According to DFT-r2SCAN, CoSc7Cl12 (R-3, #148) has a magnetic moment per atom of 0.0 μB/atom.

According to DFT-r2SCAN, KCu3S2 (P-3m1, #164) (element: K) has a lowest r2SCAN phonon frequency among zone-center optical and cell-doubling modes of 37 cm-1.

At the DFT-HSE06 level, CsAu(OH)2 (P1, #1) shows a computed bandgap energy of 4.8 eV.

At the DFT-HSE06 level, wurtzite AlN (P63mc) shows a computed smallest valence-to-conduction band separation at the same k-point of 5.62 eV, a theoretical density of 3.28 g/cm³ and a decomposition energy ΔEd (compound minus competing phases) of -1506 meV per atom. Experiment gives it a band gap of 6.3 eV (hexagonal) and a density of 3.23 g/cm³ (298 K).

At the DFT-r2SCAN level, Ag3Al (Fm-3m) shows an enthalpy of formation of 0.0 eV/atom.

According to PET-MAD, anharmonic (SCPH), at 300 K (on a structure that the potential relaxed and DFT didn't), AgF (Fm-3m, #225) (temperature: 300) has a volume at room temperature from SCPH with a machine-learned potential of 14.97 Å³ per atom. As measured, AgF (Fm-3m) has a volume of 14.89 Å³/atom (diffraction).

At the DFT-HSE06 level, NaAuBr2 (Pmmn, #59) shows a computed bandgap energy of 3.8 eV.

According to DFT-r2SCAN, NaCdAs (Pca21) has a theoretical density of 4.53 g/cm³ and a cohesive energy of the solid of 2.12 eV/atom.

According to DFT-HSE06, orthorhombic CaZrO3 (Pnma) has a computed bandgap energy of 5.7 eV.

According to DFT-r2SCAN, TaRuAs (F-43m) has a magnetic moment per atom of 0.0 μB/atom.

According to r²SCAN, averaged at 300 K, RbBiF4 (Cmc2_1, #36) has an average hole effective mass of 1.61 m_0.

At the DFT-r2SCAN level, CsSrAu4 (P6/mmm, #191) shows an electrical resistivity of a square nanowire 8 nm wide at room temperature (r2SCAN) of 28.6 uOhm cm.

According to r²SCAN+rVV10, NbSbO4Cl2 (Pm, #6) has a computed smallest valence-to-conduction band separation at the same k-point of 2.59 eV.

At the DFT-r2SCAN level, ZrTc2 (I4/mmm, #139) shows an enthalpy of formation of -0.2 eV/atom.

At the DFT-r2SCAN level, PdHgCd2 (Fm-3m) shows an enthalpy of formation of -0.2 eV/atom.

At the DFT-r2SCAN level, CsZn4Sb3 (R-3m, #166) shows an enthalpy of formation of -0.2 eV/atom.